Simulation summary

At the r2SCAN level, CdGeP<sub>2</sub> chalcopyrite shows a unit-cell parameter a of 5.761 Å, a cell length c of 10.83 Å, a volumetric mass density of 4.564 g/cm^3, an average nearest-neighbour interatomic distance of 2.393 Å and an avg. distance from Cd to its 4 NNs of 2.566 Å. Measurements on it find a = 5.741, c = 10.775 Å and a density of 4.48 g/cm³ (chalcopyrite). At the HSE06 level, Te1 Zn1 (P6<sub>3</sub>mc, No. 186) shows a unit-cell parameter a of 4.342 Å, a cell length c of 21.32 Å, a volumetric mass density of 5.522 g/cm^3, an average nearest-neighbour interatomic distance of 2.660 Å, a shortest center-to-vertex distance in the Te coordination polyhedron of 2.659 Å and a longest Te–neighbour distance in the first coordination sphere of 2.669 Å. Experiment gives Te1 Zn1 (zincblende, F-43m) a density of 5.72 g/cm³ (300 K).